When half-Heusler SnIrMn is calculated with RPBE, the local spin moment on Mn is 3.64 μ_B.
When orthorhombic lanthanum gallate in Pnma, #62 is calculated with vdW-DF-cx, the ΔE_f is -2.83 eV/atom.
In experiments on Eu2W3O12 (C2/c), the volume is 13.89 Å³/atom (diffraction). When Eu2W3O12 in C2/c is calculated with HSE06, the V/N is 14.1 Å3/atom.
In the lab, GeO2 (P42/mnm) shows a band gap of 4.68 eV (rutile). We ran HSE06+D3 on rutile germanium dioxide and found that its calculated smallest direct gap is 4.04 eV.